Simulation summary

Crystal & Space group & Theory & Result & measured \\
\hline
YPt2B & P6222 & DFT-r2SCAN & αV/3 at room temperature 7.5 ppm/°C; mean coefficient of linear thermal expansion from 300 to 1000 K 8.2 ppm/°C; mean linear CTE at room temperature (full QHA) 7.9 ppm/°C; average Gruneisen parameter at room temperature 1.69; thermal pressure coefficient at room temperature 3.8 MPa/K; ΔVZP/V_static 0.39 % of volume & - \\
GdScO3 & Pnma & DFT-r2SCAN & αV/3 at room temperature 7.6 ppm/°C; mean coefficient of linear thermal expansion from 300 to 1000 K 8.8 ppm/°C; mean linear CTE at room temperature (full QHA) 7.8 ppm/°C; average Gruneisen parameter at room temperature 1.48; thermal pressure coefficient at room temperature 3.9 MPa/K; ΔVZP/V_static 0.65 % of volume & linear thermal expansion coefficient = 10.2 10⁻⁶/K (orthorhombic perovskite, 298 to 1273 K, X-ray diffraction) \\
černýite (Cu2CdSnS4) & - & DFT-r2SCAN & αV/3 at room temperature 9.5 ppm/°C; mean coefficient of linear thermal expansion from 300 to 1000 K 10.4 ppm/°C; mean linear CTE at room temperature (full QHA) 10.0 ppm/°C; average Gruneisen parameter at room temperature 1.12; thermal pressure coefficient at room temperature 2.0 MPa/K; ΔVZP/V_static 0.56 % of volume & - \\
double perovskite Ca3TeO6 & - & DFT-r2SCAN & αV/3 at room temperature 9.0 ppm/°C; mean coefficient of linear thermal expansion from 300 to 1000 K 10.5 ppm/°C; mean linear CTE at room temperature (full QHA) 9.4 ppm/°C; average Gruneisen parameter at room temperature 1.33; thermal pressure coefficient at room temperature 3.3 MPa/K; ΔVZP/V_static 0.78 % of volume & - \\
B2 MnNi & Pm-3m & DFT-r2SCAN & αV/3 at room temperature 9.3 ppm/°C; mean coefficient of linear thermal expansion from 300 to 1000 K 9.7 ppm/°C; mean linear CTE at room temperature (full QHA) 9.7 ppm/°C; electronic contribution to the thermal expansion coefficient -0.2 ppm/°C; average Gruneisen parameter at room temperature 1.35; thermal pressure coefficient at room temperature 4.2 MPa/K & - \\
La4CuO7 & C2/m & DFT-r2SCAN & αV/3 at room temperature 11.8 ppm/°C; mean coefficient of linear thermal expansion from 300 to 1000 K 12.8 ppm/°C; mean linear CTE at room temperature (full QHA) 12.7 ppm/°C; average Gruneisen parameter at room temperature 1.83; thermal pressure coefficient at room temperature 4.2 MPa/K; ΔVZP/V_static 0.65 % of volume & - \\
α-V2O5 & Pmmn & r2SCAN+rVV10 & αV/3 at room temperature 12.8 ppm/°C; average Gruneisen parameter at room temperature 0.73; thermal pressure coefficient at room temperature 1.7 MPa/K; ΔVZP/V_static 0.51 % of volume; V(300 K) 12.49 Å^3/atom; theoretical density at a temperature of 300 K 3.45 g cm⁻³ & linear thermal expansion coefficient = 17.2 10⁻⁶/K (303 to 902 K, X-ray powder diffraction), volume = 12.80 Å³/atom (292 K, diffraction), density = 3.357 g/cm³ (rhombic, 291 K) \\
wurtzite GaP & - & DFT-r2SCAN & αV/3 at room temperature 5.3 ppm/°C; mean coefficient of linear thermal expansion from 300 to 1000 K 6.1 ppm/°C; mean linear CTE at room temperature (full QHA) 5.4 ppm/°C; average Gruneisen parameter at room temperature 0.77; thermal pressure coefficient at room temperature 1.4 MPa/K; ΔVZP/V_static 0.46 % of volume & GaP (F-43m): Grüneisen parameter = 0.76 (high-temperature value, thermal expansion); GaP (cubic, F-43m): linear thermal expansion coefficient = 5.3 10⁻⁶/K \\
UFe4Al8 & I4/mmm & DFT-r2SCAN & αV/3 at room temperature 11.0 ppm/°C; mean coefficient of linear thermal expansion from 300 to 1000 K 12.0 ppm/°C; mean linear CTE at room temperature (full QHA) 11.5 ppm/°C; average Gruneisen parameter at room temperature 1.48; thermal pressure coefficient at room temperature 3.8 MPa/K; ΔVZP/V_static 0.64 % of volume & - \\
MgNb2O6 & Pbcn & DFT-r2SCAN & αV/3 at room temperature 6.3 ppm/°C; mean coefficient of linear thermal expansion from 300 to 1000 K 7.7 ppm/°C; mean linear CTE at room temperature (full QHA) 6.5 ppm/°C; average Gruneisen parameter at room temperature 1.02; thermal pressure coefficient at room temperature 2.7 MPa/K; ΔVZP/V_static 0.72 % of volume & - \\
NiAs-type AlAs & - & DFT-r2SCAN & αV/3 at room temperature 15.0 ppm/°C; mean linear CTE at room temperature (full QHA) 16.4 ppm/°C; electronic contribution to the thermal expansion coefficient 0.1 ppm/°C; average Gruneisen parameter at room temperature 1.91; thermal pressure coefficient at room temperature 4.1 MPa/K; ΔVZP/V_static 0.67 % of volume & AlAs (F-43m): Grüneisen parameter = 0.66 (high-temperature value, thermal expansion); AlAs (sphalerite, F-43m): linear thermal expansion coefficient = 5.2 10⁻⁶/K (300 to 1100 K, mean, from lattice parameter data) \\
β-Ge3N4 & P63/m & DFT-r2SCAN & αV/3 at room temperature 1.7 ppm/°C; mean coefficient of linear thermal expansion from 300 to 1000 K 3.1 ppm/°C; mean linear CTE at room temperature (full QHA) 1.7 ppm/°C; average Gruneisen parameter at room temperature 0.44; thermal pressure coefficient at room temperature 0.97 MPa/K; ΔVZP/V_static 0.63 % of volume & - \\
HfZrO4 & P-1 & DFT-r2SCAN & αV/3 at room temperature 5.9 ppm/°C; mean coefficient of linear thermal expansion from 300 to 1000 K 7.1 ppm/°C; mean linear CTE at room temperature (full QHA) 6.0 ppm/°C; average Gruneisen parameter at room temperature 1.28; thermal pressure coefficient at room temperature 3.4 MPa/K; ΔVZP/V_static 0.61 % of volume & - \\
alpha-ZnP2O6 & - & DFT-r2SCAN & αV/3 at room temperature 7.3 ppm/°C; mean coefficient of linear thermal expansion from 300 to 1000 K 8.6 ppm/°C; mean linear CTE at room temperature (full QHA) 8.1 ppm/°C; average Gruneisen parameter at room temperature 0.76; thermal pressure coefficient at room temperature 1.8 MPa/K; ΔVZP/V_static 0.74 % of volume & ZnP2O6 (amorphous): linear thermal expansion coefficient = 5.8 10⁻⁶/K \\
Mg2NF & I41/amd & DFT-r2SCAN & αV/3 at room temperature 10.7 ppm/°C; mean coefficient of linear thermal expansion from 300 to 1000 K 12.8 ppm/°C; mean linear CTE at room temperature (full QHA) 11.2 ppm/°C; average Gruneisen parameter at room temperature 1.13; thermal pressure coefficient at room temperature 3.3 MPa/K; ΔVZP/V_static 1.09 % of volume & - \\
InGaN2 & Pmc21 & DFT-r2SCAN & αV/3 at room temperature 4.1 ppm/°C; mean coefficient of linear thermal expansion from 300 to 1000 K 5.5 ppm/°C; mean linear CTE at room temperature (full QHA) 4.2 ppm/°C; average Gruneisen parameter at room temperature 0.86; thermal pressure coefficient at room temperature 2.0 MPa/K; ΔVZP/V_static 0.65 % of volume & - \\